The neutral O$_{\mathrm{i}}$ defect in rhombohedral In$_2$CO (space group No. 160) (28 atoms per supercell, pure elements as reference) was studied in vdW-DF-cx (remark: doubtful: it includes the strain energy of another functional's geometry), where its formation energy E$_f$ equals -1.43 eV.
In experiments on Ge (Fd-3m), the volume is 22.63 Å³/atom (298 K, diffraction). Within r²SCAN, α-Ge is found to have a V/N of 22.9 Å³ per atom.
Within PBE, monoclinic IrPt (100) (space group No. 12) (film thickness 13.5 Å) is found to have a density of electronic states g(E) within roughly 0.2 eV on either side of the Fermi level of 1.424 states/eV per atom.
The neutral V$_{\mathrm{In}}$ defect in monoclinic Y$_2$ScInN$_4$ (space group No. 12) (32-atom host supercell) was studied in PBE (remark: doubtful: the moment doesn't fit the electron count, so bands are partly filled on this k-mesh), where its net spin magnetization integrated over the cell equals 2.048 Bohr magnetons and its highest spin magnetic moment among all atomic sites equals 0.314 Bohr magnetons.
Within PBEsol, the neutral V$_{\mathrm{Hf}}$ defect in a sheet of HfSe$_2$ (Hf-rich case, periodic cell with 36 atoms) is found to have a formation energy E$_f$ of 7.26 eV.
Within r2SCAN+D3(BJ), rhombohedral BiSbSTe$_2$ (space group No. 160) is found to have a theoretical E$_g$ of 0.27 eV.
When CrSBr (Pmmn) is measured, the saturation moment per atom is 0.9167 μB (orthorhombic layered van der Waals, single crystal, in a saturating field, magnetization). Within LDA+U, orthorhombic CrSBr (space group No. 59) is found to have a net spin moment of 1.00 μB per atom.
Within LDA, the (100) surface of FeB-type TiSi (space group Pnma) (9.8 Å film) is found to have a density of electronic states g(E) within roughly 0.2 eV on either side of the Fermi level of 0.596 states/eV per atom.